HLE17 run on LiTaIrAl (F-43m), +4.5% biaxial strain in the (001) plane, other dimensions held finished: calculated lowest direct band-gap energy E_dir = 0.719 eV
hybrid DFT (HSE06) run on α-quartz SiO₂ (#154), +1.5% uniaxial deformation along [0001], cell otherwise fixed finished: calculated lowest direct band-gap energy E_dir = 8.057 eV [observed: unstrained SiO2 (P42/mnm): optical gap 8.75 eV (single crystal, 290 K, optical absorption threshold)]
evGW@r2SCAN run on InAl₅N₄As₂ (#146), (0001) biaxial strain, ε = +2.4% finished: calculated lowest direct band-gap energy E_dir = 2.665 eV
SCAN run on ZnSnP2 (P-4m2) finished: calculated lowest direct band-gap energy E_dir = 0.854 eV [observed: ZnSnP2 (chalcopyrite, I-42d): band gap 1.6 eV (direct, approximate value)]
hybrid DFT (HSE06) run on 3R beta-CuCNS, +2% uniaxial deformation along [112̄0], cell otherwise fixed finished: calculated lowest direct band-gap energy E_dir = 3.729 eV [observed: CuCNS (rhombohedral beta-CuCNS, R3m): smallest direct gap 3.84 eV (film, UV-vis absorption)]
DFT (LDA) run on K₂CdZrO₄ (#82) finished: calculated lowest direct band-gap energy E_dir = 3.109 eV
optB86b-vdW run on AcScF₆ (#166), under 8 GPa pressure finished: calculated lowest direct band-gap energy E_dir = 6.506 eV
DD-RSH-CAM run on InAl₅As₆ (#21) finished: calculated lowest direct band-gap energy E_dir = 2.294 eV
DD-PBE0 run on N (#194), +4.5% uniaxial deformation along [112̄0], cell otherwise fixed finished: calculated lowest direct band-gap energy E_dir = 14.75 eV [observed: N2 (Pa-3): optical gap 8.5 eV (film, 6 K, VUV absorption)]
DFT-PBEsol run on Cs2Pb2O3 (R-3m) finished: calculated lowest direct band-gap energy E_dir = 1.200 eV
DFT-PBEsol run on cubic Na3Sb (Fm-3m), +0.5% uniaxial strain along [001] finished: calculated lowest direct band-gap energy E_dir = 0.503 eV [observed: unstrained Na3Sb (α, P63/mmc): band gap 1.1 eV]
hybrid DFT (HSE06) run on GaAlAsSb (#26) finished: calculated lowest direct band-gap energy E_dir = 0.866 eV